CaZnAsI [R-3m], +5.4% shear strain between [1-100] and [0001] by r2SCAN+D3(BJ) → mean distance to the closest neighbouring atom 2.788 Å, minimum first-shell distance around Zn 2.540 Å, longest Zn–X distance (X = first-shell neighbor) 2.566 Å
HgBiAsSe [R3m], on the lattice of HgInAsSe by PBEsol → DOS near E_F (about ±0.2 eV) 0.228 states/eV per atom, ⟨v_F⟩ 3.313 10⁵ m/s
Zr2PtS6 [P-3m1, #164] by revTPSS → harmonic average of the effective mass of holes over crystal directions 1.057 m_0
Ga5Al2P4Sb3 [R3m, #160], biaxial ε_∥ = +1.2%, (10-10) plane by r2SCAN → strain-induced change in total energy 2.793 meV atom⁻¹, mean in-plane normal stress in the tension-positive convention 1.659 GPa
Na6Si2O7 [P2/c, #13] by DD-r2SCANH → calculated smallest direct gap 7.563 eV
Al4Ir3RhCo2 [Amm2] by PBEsol → formation energy per atom -0.5 eV per atom
wurtzite ZnSe, -1.5% uniaxial deformation along [1-100] by optB88-vdW → harmonic average of the effective mass of holes over crystal directions 0.246 m_0, strain-induced change in total energy 1.148 meV atom⁻¹, tension-positive uniaxial stress -1.061 GPa [measured: unstrained ZnSe (phase not stated): hole mass = 0.6 m_e (300 K, zincblende and wurtzite not distinguished)]
InGaCdO4 [R3m, #160], in the InGaZnO4 lattice by MS2 → m_e* 0.21 m_0
Ge2Si2C [Imm2, #44], at 4 GPa by r2SCAN → longest Ge–X distance (X = first-shell neighbor) 2.350 Å, volume change -3.342 %
YLuAl2O6 [P-3m1, #164], +1% uniaxial deformation along [1-100] by LDA → calculated E_gap 3.5 eV
β-Bi2O3 by PBEsol → compression modulus 29 GPa [measured: bulk modulus = 38 GPa (powder, synchrotron X-ray diffraction in a diamond anvil cell)]
Sr4Al2Ge2BiAs [Pm, #6] by mBEEF (remark: doubtful: it includes the strain energy of another functional's geometry) → formation energy per atom -0.6 eV per atom
Ba2Cu2AsSbF2 [P4mm, #99], biaxial ε_∥ = +2.4%, (001) plane by r2SCAN → mean atomic volume 22 Å³/atom
Ni5PdAl2 [I4/mmm, #139] by PET-OMat-S (machine-learned potential) → modulus of rigidity (Hill average) 74.13 GPa, VRH Young's modulus 195.4 GPa, C11 311.0 GPa, C12 80.41 GPa, C13 147.1 GPa, C33 237.3 GPa
CoPt4Ni3 [I4/mmm, #139] by TPSS → mean atomic volume 13 Å³/atom
Mg2InBi5 [I4/mmm, #139] by r2SCAN (remark: doubtful: it relaxed to a cell whose proportions differ from the given one's by over 8%) → min. optical phonon freq. at Γ (imag. as negative) -56.80 cm^-1
VMo3 [Fm-3m, #225], at 5 GPa by optB88-vdW → calculated E_gap 0.0 eV
MgV5O12 [C2, #5], +2% uniaxial deformation along [100] by PBEsol → DOS near E_F (about ±0.4 eV) 0.372 states/eV per atom, spin polarization ratio near the Fermi energy 50.05 %, maximum spin magnetic moment on a single atom 1.386 Bohr magnetons, strain-induced change in total energy 1.238 meV atom⁻¹, tension-positive uniaxial stress 1.508 GPa
PbGeSeO6 [P312] by MACE-MPA-0 (machine-learned potential) → min. optical phonon freq. at Γ (imag. as negative) 73.17 cm^-1
SrSbAsO6 [P312, #149] by PBEsol → Θ_D (elastic) 446.6 K
FrRbMnF5 [Pmmm] by r2SCAN+rVV10 (remark: doubtful) → m_e* 8.68 m_0
Cr8Ir [I4/mmm], -3% uniaxial strain along [001] by r2SCAN → unit-cell parameter a 8.656 Å, length of lattice vector c 2.757 Å, ρ 9.777 g/cm3, mean distance to the closest neighbouring atom 2.381 Å, minimum first-shell distance around Ir 2.555 Å, longest Ir–X distance (X = first-shell neighbor) 2.907 Å
CrSi2 [Fddd, #70], shear strain of +3.38% between the [010] and [100] directions by mBJ → median energy of optical excitations 2.467 eV
Sn2HfSiO6 [R3, #146] by rev-vdW-DF2 → m_e* 0.99 m_0
Ir8Ni [I4/mmm, #139] by r2SCAN → unit-cell parameter a 8.090 Å, length of lattice vector c 3.816 Å, ρ 21.23 g/cm3, mean distance to the closest neighbouring atom 2.691 Å, minimum first-shell distance around Ni 2.693 Å, longest Ni–X distance (X = first-shell neighbor) 2.701 Å
Ir2Ni [P-3m1, #164], biaxial ε_∥ = +0.75%, (11-20) plane by N12 → mean atomic volume 13 Å³/atom
Zn3SeTe2 [C222], +1.5% biaxial strain in the (001) plane, other dimensions held by PBE0 → calculated smallest direct gap 1.614 eV
CoNi7Si2 [I4/mmm, #139] by MS0 (remark: not the ground state; doubtful: it includes the strain energy of another functional's geometry) → formation energy per atom -0.1 eV per atom
Mg3Al2S5Se [R3, #146] by SevenNet-l3i5 (machine-learned potential) → min. optical phonon freq. at Γ (imag. as negative) 71.26 cm^-1
Ba2Pd6GeAs [R-3m, #166] by optB86b-vdW (remark: doubtful: it includes the strain energy of another functional's geometry) → formation energy per atom -0.6 eV per atom
CuBiO2 [P21/m], -0.75% biaxial strain in the (001) plane by PBEsol → min. optical phonon freq. at Γ (imag. as negative) 66.93 cm^-1
Mg2SiO4 [I-42d, #122] by r2SCAN → m_e* 0.41 m_0